According to HISS, CoPd3 [P4/nmm] has a net moment of 0.8 μB per atom. Experimentally, CoPd3 (alloy, Fm-3m) has a saturation moment per atom of 0.85 μB (magnetic induction).

At the WC level, CrRuFeGa [F-43m] (fixed CrRuFeAl cell) shows a net moment of 0.3 μB per atom.

At the PBEsol level, CoPt6Mn5 [Cmmm] shows a net moment of 1.8 μB per atom.

According to r2SCAN, O [P4_2/mnm] (at 1.5 GPa) has a net moment of 1.0 μB per atom.

At the PBEsol level, MnRu5Si4 [P4/mmm] (remark: not the ground state) shows a net moment of 0.4 μB per atom.

According to PBEsol, MnCu2 [P21/m] has a net moment of 0.0 μB per atom.

At the PBEsol+SOC level, GdCu2O4 [I4_1/a] shows a net moment of 1.1 μB per atom.

At the r2SCAN level, EuI2 [Pnma] shows a net moment of 2.3 μB per atom.